2H-AlP, (11-20) surface plane, 9.7 Å thick layer; PBEsol+D3; electron affinity: 3.9 eV
gamma-GaSe in R3m, #160, 2D sheet, 1-layer-thick film; LDA; electron affinity: 4.2 eV; vs expt.: GaSe (phase not stated): electron affinity 3.35 eV
CuBiOTe in P4/nmm, #129, (100) surface plane, 8.0 Å thick layer; PBE+D3(BJ); electron affinity: 3.6 eV
In2GaAlN4 in P3m1, #156, (11-20) surface plane, 5.1 Å thick layer; PBE; electron affinity: 4.6 eV
BiSb3Te6 in Cm, #8, 2D sheet, 1-layer-thick film; PBE+D4; electron affinity: 3.4 eV
hexagonal GaTe in P63/mmc, #194, 2D sheet, 1-layer-thick film; r²SCAN+D3(BJ); electron affinity: 3.7 eV
half-Heusler TiPtGe, (110) surface plane, 12.5 Å thick layer; PBEsol; electron affinity: 4.2 eV
ordered MoS1.5Se0.5 in P21/m, #11, 2D sheet, 1-layer-thick film; LAK (remark: doubtful); electron affinity: 3.8 eV
GaN, (10-10) surface plane, 5.6 Å thick layer; r²SCAN+rVV10; electron affinity: 3.9 eV; vs expt.: electron affinity 4.06 eV ((10-10) face, scanning tunnelling spectroscopy in vacuum)
GaTaC2 in R3m, #160, (11-20) surface plane, 8.6 Å thick layer; PBE0@PBE; electron affinity: 3.1 eV
anatase HfO2, (110) surface plane, 5.7 Å thick layer; PBE; electron affinity: 2.9 eV; vs expt.: HfO2 (phase not stated): electron affinity 2.7 eV
Mg2SnZn3S3Se3 in P31m, #157, (10-10) surface plane, 12.1 Å thick layer; PBE; electron affinity: 3.5 eV
HfSnO4 in Pnc2, #30, (010) surface plane, 9.8 Å thick layer; PBE; electron affinity: 5.3 eV
CaCdF4 in C2/m, #12, (100) surface plane, 12.5 Å thick layer; PBEsol; electron affinity: 3.7 eV
SnGeBi4Te8 in C2/m, #12, 2D sheet, 1-layer-thick film; rVV10; electron affinity: 4.5 eV
ordered HfS0.5Se1.5 in Pm, #6, 2D sheet, 2-layer stack; r²SCAN+rVV10 (remark: doubtful); electron affinity: 5.1 eV
β-InSe, 2D sheet, 2-layer stack; HSE06@PBE; electron affinity: 4.3 eV; vs expt.: InSe (layered, R3m): electron affinity 4.45 eV (few layers)
GeSSe in P3m1, #156, 2D sheet, 3-layer stack; HSE06 (remark: doubtful: the step to a band edge, which was taken from another method's bands, may not hold here); electron affinity: 5.4 eV
MnBi2S4 in R-3m, #166, 2D sheet, 2-layer stack; rev-vdW-DF2; electron affinity: 4.9 eV
alpha-cristobalite SiO2, (001) surface plane, 10.7 Å thick layer; HSE06; electron affinity: 4.1 eV; vs expt.: SiO2 (amorphous): electron affinity 0.9 eV (300 K, approximate)
ordered Hg0.8Zn0.2Se in R3m, #160, (11-20) surface plane, 4.3 Å thick layer; PBEsol; electron affinity: 4.1 eV
MoWS4, sheet; PBE; electron affinity: 4.0 eV
HfSSe in P-3m1, #164, 2D sheet, 2-layer stack; PBEsol; electron affinity: 5.2 eV
rock-salt AgCl in Fm-3m, (001) surface, 11.1 Å film; r2SCAN; electron affinity: 4.1 eV; vs expt.: AgCl (Fm-3m): electron affinity 3 eV
Si2CGe in Pmn21, #31, (100) surface plane, 6.5 Å thick layer; PBE; electron affinity: 4.5 eV
ZnSiCS, thin film exposing the (11-20) face, approximately 8 Å thick, indexed in the ordered unit cell, with Te on the outermost S sites; vdW-DF; electron affinity: 3.7 eV
Rb2SnF6 in P-3m1, #164, (10-10) surface plane, 5.4 Å thick layer; LDA; electron affinity: 2.1 eV
Na3Li3Bi2 in P-6m2, (11-20) surface, 7.8 Å film; PBE; electron affinity: 3.6 eV
YInTeSe in R3m, #160, (11-20) surface plane, 4.2 Å thick layer; HSE06; electron affinity: 3.0 eV
Ga2AlN3 in P3m1, #156, (11-20) surface plane, 9.5 Å thick layer; optB86b-vdW; electron affinity: 4.0 eV
Bi2SbGaTe6 in Cm, #8, 2D sheet, 1-layer-thick film; rev-vdW-DF2 (remark: doubtful); electron affinity: 5.0 eV
Mg2Cd2HgTeSe4 in C2, #5, (100) surface plane, 4.8 Å thick layer; optB88-vdW; electron affinity: 4.4 eV